At the HSE06 level, Mn6NO (R-3) (remark: not the ground state; doubtful) shows a computed bandgap of 0.00 eV. At the PBE0 level, BeMg$_3$N$_2$O (P4/mmm, no. 123) shows a computed bandgap of 3.07 eV. According to HSE06, KLaI4 (P4/mmm) (remark: doubtful: two programs disagree under PBEsol) has a computed bandgap of 2.74 eV. According to HSE06, ordered Mn$_2$Pd$_4$Mg$_{0.5}$Zn$_{0.5}$Bi (C2/m, no. 12) has a computed bandgap of 0.00 eV. According to DD-RSH-CAM, C$_{10}$H$_{14}$O$_4$Pt (P$\bar{1}$, no. 2) (-2.4% (001) biaxial strain) has a computed bandgap of 5.41 eV. At the DD-RSH-CAM level, ilmenite MgO$_3$Sn shows a computed bandgap of 5.84 eV. In the lab, MgO3Sn (phase not stated) shows an optical gap of 3.38 eV (film, direct allowed, spray-deposited from 1:1 Mg:Sn solution, annealed at 500 C, Tauc plot). At the r²SCAN level, CdSSnTe (P1, no. 1) shows a computed bandgap of 0.00 eV. According to HSE06, La5SbBi4 (I4/m) has a computed bandgap of 0.00 eV. According to r2SCAN+rVV10, C$_4$H$_3$RuO$_4$P (Cc, no. 9) has a computed bandgap of 3.37 eV. At the DD-r2SCANH level, C$_4$H$_9$NO$_2$Se (P$\bar{1}$, no. 2) (-1% [010] uniaxial strain) shows a computed bandgap of 6.83 eV. According to HSE06, Hf$_2$MnS$_3$Se$_3$ (Cm, no. 8) (at the lattice parameters of Ti$_2$MnSe$_3$S$_3$) has a computed bandgap of 0.00 eV. According to PBEsol, Mo$_2$W (P$\bar{1}$, no. 2) has a computed bandgap of 0.00 eV. At the HSE06+D3(BJ) level, ordered PtSe$_{0.25}$S$_{1.25}$Te$_{0.5}$ (P1, no. 1) shows a computed bandgap of 0.00 eV. At the evGW0@r2SCAN level, CdPbSe$_3$Sn (Imm2, no. 44) shows a computed bandgap of 0.38 eV. At the LDA level, C4F6 (R-3m) shows a computed bandgap of 6.01 eV. At the PBEsol0 level, AsGa$_5$InSb$_5$ (P3m1, no. 156) (ε = +2.4% along [0001], all other strain components zero) shows a computed bandgap of 0.93 eV. At the r²SCAN level, O$_2$Zn (Pa$\bar{3}$, no. 205) (ε = +3% along [110], all other strain components zero) shows a computed bandgap of 2.67 eV. As measured, O2Zn (Pa-3) has a band gap of 4.6 eV (nanostructure, optical absorption). According to r²SCAN, O (C2/m, no. 12) (at 1.5 GPa) has a computed bandgap of 1.10 eV. According to DSH, BrCl$_5$Cs$_2$Ge (I4mm, no. 107) has a computed bandgap of 5.16 eV. At the HSE06 level, rock-salt CNb (-0.8% (110) biaxial strain) shows a computed bandgap of 0.00 eV. Experiment gives unstrained CNb (Fm-3m) a band gap of 0 eV (a metal, no gap). According to HSE06, BeHg$_4$Te$_5$ (I$\bar{4}$, no. 82) (+1.6% (001) biaxial strain) has a computed bandgap of 0.54 eV. At the MS1 level, BaSnHf2O6 (Fm-3m) shows a computed bandgap of 2.87 eV. According to B1WC, Ga4Te2SeS (R3m) has a computed bandgap of 1.27 eV. According to HSE06, LiNaO$_4$W (I$\bar{4}$, no. 82) has a computed bandgap of 6.62 eV. According to HSE06, BrH$_3$LiN (P2$_1$, no. 4) has a computed bandgap of 5.73 eV. At the HSE12 level, Mn$_3$Sn$_2$ (Pnma, no. 62) (-1.5% (001) biaxial strain) shows a computed bandgap of 0.00 eV. At the HSE06 level, 87R-SiC (R3m) (-0.75% uniaxial strain along [1-100]) shows a computed bandgap of 2.79 eV. Measurements on unstrained SiC (α, P63mc) find a band gap of 3.0 eV (300 K). At the r²SCAN level, Y3InS6 (Cmc21) shows a computed bandgap of 2.46 eV. According to PBEsol, Rb2MgMnF6 (Fm-3m) (spins ferromagnetic) has a computed bandgap of 2.83 eV. At the LDA level, CaGeO$_8$Te$_2$ (R$\bar{3}$m, no. 166) shows a computed bandgap of 0.00 eV. According to HSE06, Ba5Hf4O13 (I4/mmm) (+2% uniaxial strain along [001], other dimensions held) has a computed bandgap of 5.12 eV. According to HSE06, ordered In$_{0.6}$Al$_{0.4}$P$_{0.6}$Sb$_{0.4}$ (Imm2, no. 44) (+0.5% [100] uniaxial strain) has a computed bandgap of 1.13 eV.